Computed values

According to r²SCAN+rVV10, orthorhombic Cs2NiO3 [Cmcm, orthorhombic] has a computed band gap of 0.33 eV. At the an optimally tuned hybrid (PBE-based) level, Al2SiCN2 [R3m] shows a computed excess of the least direct gap over the band gap, by the optimally tuned hybrid of 1.23 eV and a tuned share of exact exchange at short range of 25.1 %. At the r²SCAN level, tetragonal EuTcO3 [I4/mcm, tetragonal] (remark: the magnetic order is undecided) shows a largest atomic moment of 6.62 μB, a magnetisation of 0.00 T, a size of the spin polarisation at Fermi level of 0.0 % and a lead of parallel spins over the best other order of -113 meV per magnetic atom. According to r²SCAN, triclinic Ni2SnSb3As2 [P-1, triclinic] has a density of 7.11 g/cm³, an energy above competing phases of 54 meV/atom, a cohesive energy of 3.37 eV/atom and a states at Fermi level of 0.32 per eV per atom. According to GGA-PBE, MnRhSi [Pnma] has an energy of formation of -0.56 eV/atom. According to HSE, tetragonal BaZrN2 [P4/nmm, tetragonal] has an energy of formation of -1.38 eV/atom. At the r²SCAN level, monoclinic Lu2CuRuO6 [P2_1/m, monoclinic] shows an energy of formation of -2.39 eV/atom. At the the RPA on the volume (on PBEsol's orbitals) level, triclinic Na3LiGe2O6 [P1, triclinic] shows a volume by the RPA of 13.10 Å³ per atom. According to r²SCAN, Sc3TiCu2Si3 [Amm2] has a net moment of 0.32 μB/atom. At the r²SCAN level, V3FeB2 [Pmm2] shows a volume of 10.2 Å³/atom. At the r²SCAN level, tetragonal La2Au2Sn [P4/mbm, tetragonal] shows a net moment of 0.00 μB/atom. According to PBEsol+DMFT at 600 K with a fixed double counting, paramagnetic, hexagonal ThCo5 [P6/mmm, hexagonal] (double counting: fixed, kelvin: 600) has a paramagnet's gap by DMFT of 0.0 eV, a mass enhancement by DMFT of 1.9, an electronic heat capacity coefficient γ by DMFT, per formula unit of 71.2 mJ/(mol K²), a paramagnet's largest lasting local moment along one axis by DMFT of 0.6 μB and a largest instantaneous local moment along one axis by DMFT of 1.56 μB. At the r²SCAN level, chalcopyrite BeSiAs2 shows a density of 4.10 g/cm³, an energy above competing phases of -118 meV/atom and a cohesive energy of 3.85 eV/atom. According to r²SCAN, tetragonal Sm2Y2BiSb [I4mm, tetragonal] has a volume of 30.0 Å³/atom. At the r²SCAN+rVV10 level, tetragonal TlCdIBr2 [I4/mcm, tetragonal] shows an energy of formation of -0.88 eV/atom. At the r²SCAN level, orthorhombic Ba2Ir4B [Imm2, orthorhombic] (NSP calculation) shows a volume of 20.3 Å³/atom. According to r²SCAN, orthorhombic Ce4NiPbSb3 [Immm, orthorhombic] has a largest atomic moment of 1.06 μB, a magnetisation of 0.02 T, a size of the spin polarisation at Fermi level of 10 % and a lead of parallel spins over the best other order of -5 meV per magnetic atom. According to r²SCAN, trigonal NiMn3S6 [P-31c, trigonal] has an energy of formation of -0.77 eV/atom. In experiments on Tl2S (anti-CdI2 type), the formation enthalpy is -97 kJ/mol. At the rev-vdW-DF2 level, trigonal Tl2S [P31m, trigonal] shows an energy of formation of -0.36 eV/atom. Measurements on Rb2Sn2O3 (R-3m) find a volume of 23.07 Å³/atom (diffraction). According to GGA-PBE, cubic Rb2Sn2O3 [I2_13, cubic] has a volume of 24.5 Å³/atom. As measured, IrP2 (P21/c) has an optical gap of 1.1 eV (298 K). According to PBEsol+U+V (U and V by linear response), IrP2 [P21/c] (element: Ir) has a band gap by PBEsol+U+V of 0.37 eV. According to r²SCAN+U+rVV10, CoCr2Br6 [Pnn2] has an energy of formation of -0.81 eV/atom. At the r²SCAN+rVV10 level, orthorhombic KNaCaBr4 [Imma, orthorhombic] shows a density of 2.86 g/cm³, an energy above competing phases of 74 meV/atom and a cohesive energy of 3.47 eV/atom. When BaO (Fm-3m) is measured, the formation enthalpy is -133.4 kcal/mol (heat of oxidation per mole of metal). According to r²SCAN, BaO [P-6m2] has an energy of formation of -2.64 eV/atom. At the r²SCAN level, cubic Ir2BeSi [Fm-3m, cubic] shows a density of 14.80 g/cm³, an energy above competing phases of 63 meV/atom, a cohesive energy of 6.36 eV/atom and a states at Fermi level of 0.27 per eV per atom. At the r²SCAN+rVV10 level, orthorhombic K2PtTe [Cmcm, orthorhombic] shows a volume of 29.7 Å³/atom. At the r²SCAN+U+rVV10 level, tetragonal ReNCl4 [I4, tetragonal] shows a volume of 22.5 Å³/atom. According to r²SCAN, TbIrBi [P63mc] has a bulk modulus of 99 GPa. At the r²SCAN level, orthorhombic Rb2NiAs2 [Cmcm, orthorhombic] shows a net moment of 0.11 μB/atom. According to r²SCAN+U+rVV10, TlMnCl3 [Pnma] has an energy of formation of -1.48 eV/atom. At the r²SCAN level, orthorhombic Y2Mg4Ga2Si [Pmc2_1, orthorhombic] shows a density of 3.81 g/cm³, an energy above competing phases of 23 meV/atom, a cohesive energy of 3.28 eV/atom and a states at Fermi level of 0.19 per eV per atom. At the r²SCAN+rVV10 level, monoclinic PdRhSe2I2 [C2/m, monoclinic] shows a density of 6.38 g/cm³, an energy above competing phases of 32 meV/atom and a cohesive energy of 3.46 eV/atom.